Benchmark for KHo(SO4)2·H2O (P21/c)

Volume
- calculated, r2SCAN: 12.31 Å³/atom
- lab: 12.44 Å³/atom (293 K, diffraction)